DFT results

IrTaTi₄ [C2/m], (010) face by r2SCAN meta-GGA (remark: on (010), with the saddle 1.00 eV below the gas) -> barrier to splitting gaseous H2O in r2SCAN 0.00 eV
GaTi₂W [Fm3̄m], (110) face by r2SCAN meta-GGA -> adsorption energy of whole H2O in r2SCAN -0.90 eV
N₆ThY₅ [C2/m] by r2SCAN meta-GGA -> energy of formation -1.9 eV/atom
Ca₂GeO₄ [Imma] by r²SCAN+rVV10 -> shear modulus 61 GPa, Young's modulus 158 GPa
CuIn3Sb2Te2 [Cm] by r²SCAN+rVV10 -> energy of formation -0.2 eV/atom
Ca₂O₄Zr [Pbam], (130) face by r2SCAN meta-GGA -> surface energy 1.3 J/m2
Al₃₅N₃₆Nb [P3m1] by HSE06 hybrid DFT -> calculated band gap 2.3 eV
Cd₂PSb₃Si₂ [C2] by r2SCAN meta-GGA -> net moment 0.0 μB/atom
D024 HfPd3 [P63/mmc] by r²SCAN+rVV10 -> energy of formation -0.9 eV/atom; vs measured: formation enthalpy = -354 kJ/mol, or -0.9172 eV/atom (powder, direct synthesis calorimetry)
AsBePSi [Cc], (110) face by r²SCAN+rVV10 -> surface energy 1.3 J/m2
OsTa₂V₃ [R3̄m], (011̄5) face by r2SCAN meta-GGA -> work function 4.2 eV
MgPt₅ [Cmmm] by r2SCAN meta-GGA -> calculated band gap 0.0 eV
Ca₃GeN₃ [R3̄], neutral nitrogen vacancy defect (v_N) by r2SCAN meta-GGA -> change of the net moment by a vacancy 1 μB
O₈SnTiZr₂ [P2], (021) face by r2SCAN meta-GGA -> surface energy 1.4 J/m2
In₃₂IrS₃₁ [Cm] by r2SCAN meta-GGA -> bulk modulus 29 GPa
Ba₇O₂Sb₃ [I4/mmm] by r²SCAN+rVV10 -> volume 34 Å³/atom